{"compound": "CaSnCl6", "space_group": "P312", "method": "WC", "volume per atom [A^3/atom]": 25.9}
{"compound": "C4 Nb2 Ta1 Ti1", "space_group": "P3m1", "method": "HSE06", "volume per atom [A^3/atom]": 12.6}
{"compound": "C1 Fe1 Ga1 La2", "space_group": "P4/mmm", "method": "HSE06", "remark": "doubtful", "volume per atom [A^3/atom]": 22.5}
{"compound": "O3 Rh1 Sr1", "space_group": "Imma", "method": "r2SCAN", "volume per atom [A^3/atom]": 12.2}
{"compound": "Ba3 Cr1 O9 Ta2", "space_group": "P-3m1", "method": "r²SCAN+rVV10", "volume per atom [A^3/atom]": 13.2}
{"compound": "BeAg2SiTeSe3", "space_group": "P1", "method": "PBEsol", "volume per atom [A^3/atom]": 23.1}
{"compound": "Sn2 Y1", "space_group": "Cmcm", "method": "LDA", "volume per atom [A^3/atom]": 24.8}
{"compound": "Ba1 H5 Rh1 Sr1", "space_group": "Imm2", "system": "-1.2% strain applied along the [100] axis", "method": "HSE06", "volume per atom [A^3/atom]": 14.9}
{"compound": "CrHfF6", "space_group": "I4/mmm", "system": "spins alternating (001) planes", "method": "PBEsol", "volume per atom [A^3/atom]": 16.9}
{"compound": "Cd1 F6 K2 Zn1", "space_group": "P4/mmm", "system": "under an applied pressure of 3 GPa", "method": "PET-OMAD-S (machine-learned potential)", "volume per atom [A^3/atom]": 14.6}
{"compound": "V3RhPt4", "space_group": "Amm2", "system": "at 12 GPa", "method": "PBEsol", "volume per atom [A^3/atom]": 13.4}
{"compound": "Al2 As3 Ga2 N1", "space_group": "Cm", "method": "PBEsol", "volume per atom [A^3/atom]": 19.0}
{"compound": "C6H4INO2", "space_group": "P-1", "system": "under an applied pressure of 1.5 GPa", "method": "rVV10", "volume per atom [A^3/atom]": 11.2}
{"compound": "Mo2 S1 Se7 W2", "space_group": "P3m1", "system": "+1% isotropic strain within the (0001) plane", "method": "rev-vdW-DF2", "volume per atom [A^3/atom]": 20.5}
{"compound": "Al4 Cu1 Ir5", "space_group": "P4/mmm", "system": "-1.5% isotropic strain within the (001) plane", "method": "r2SCAN", "volume per atom [A^3/atom]": 13.1}
{"compound": "PbHgSe2", "space_group": "P-3m1", "method": "PBEsol", "volume per atom [A^3/atom]": 25.9}
{"compound": "WCo3Si5", "space_group": "I-4m2", "method": "HSE06", "volume per atom [A^3/atom]": 13.0}
{"compound": "Be2ZnSSe2", "space_group": "Cmc21", "method": "PET-MAD-S 1.6 (machine-learned potential)", "volume per atom [A^3/atom]": 17.9}
{"compound": "As7 In8 Sb1", "space_group": "I-42m", "method": "MACE-MPA-0 (machine-learned potential)", "volume per atom [A^3/atom]": 30.5}
{"compound": "Al2 C6 Cl10 N2 S4", "space_group": "P-1", "method": "rVV10", "volume per atom [A^3/atom]": 21.6, "lab value": "volume 22.63 Å³/atom (293 K, diffraction)"}
{"compound": "S2 Sc3 Se2", "space_group": "C2/m", "method": "r2SCAN", "volume per atom [A^3/atom]": 22.3}
{"compound": "alpha-ferric oxide", "space_group": "R-3c", "system": "under an applied pressure of 2.5 GPa", "method": "MACE-MPA-0 (machine-learned potential)", "volume per atom [A^3/atom]": 10.7, "lab value": "Fe2O3 (R-3c) at ambient pressure: volume 10.06 Å³/atom (diffraction)"}
{"compound": "MoP2", "space_group": "C2/m", "system": "-1.2% uniaxial strain along [001]", "method": "HSE06", "volume per atom [A^3/atom]": 14.2}
{"compound": "Nb4B2PtSe", "space_group": "P-6m2", "method": "PBEsol", "volume per atom [A^3/atom]": 14.6}